[r2SCAN+D3(BJ)-ATM] tungsten molybdenum telluride (WMoTe4) (space group P-6m2) (remark: doubtful): ⟨ε∞⟩ = 14.84, static refractive index n(0) averaged over directions = 3.852
[SevenNet-0 (machine-learned potential)] TiO2 (space group Pnma): energy relative to the C2/m phase = 19.85 meV/atom
[rigid-ion Morse (force field)] barium strontium titanium oxide (BaSrTi2O6) (space group P4/mmm), uniaxial strain ε = -0.75% along [001]: volume = 12.4 Å³/atom
[GLLB-SC] aluminum nitride (AlN) (space group F-43m), +1% (111) biaxial strain: calculated band gap = 5.86 eV [observed: unstrained AlN (zincblende, F-43m): band gap = 5.34 eV]
[optB86b-vdW] tantalum nitride (TaN) (space group P6_3mc): volume = 13.0 Å³/atom [observed: TaN (P6/mmm): volume = 11.28 Å³/atom (diffraction)]
[r2SCAN] Sn3SiO8 (space group C2/m), +0.5% (001) biaxial strain: lattice parameter a = 9.164 angstrom, b = 6.196 angstrom, c-axis length = 4.642 angstrom, crystallographic density Dx = 6.454 g/cm^3, average nearest-neighbor distance = 1.902 angstrom, shortest Sn–X distance (X in the first shell) = 1.999 angstrom
[HSE06@PBE] magnesium tantalum oxide (MgTa2O6) (space group P-42_1m): calculated minimum vertical band gap = 5.247 eV [observed: MgTa2O6 (P42/mnm): optical gap = 4.28 eV (at an unstated temperature, from the absorption edge in transmission, on a single crystal)]
[PBEsol] MnP-type FeP: magnetic moment = 0.00 μ_B/atom
[MACE-MPA-0 (machine-learned potential)] Pb2HfTiO6 (space group Imm2): lowest zone-center optical phonon frequency (negative if imaginary) = 38.46 cm^-1
[PBEsol] ruthenium antimonide (Ru3Sb4) (space group C2/m), uniaxial strain ε = +1.5% along [010]: d_max from Sb to its first coordination shell = 2.808 angstrom, mean transverse strain ε_trans = -0.625 %
[GW (G0W0 from PBEsol)] indium scandium nitride (InScN2) (space group Cm): calculated band gap = 2.27 eV
[PBE] rubidium tin fluoride (Rb2SnF6) (space group P-3m1): volume = 18.2 Å³/atom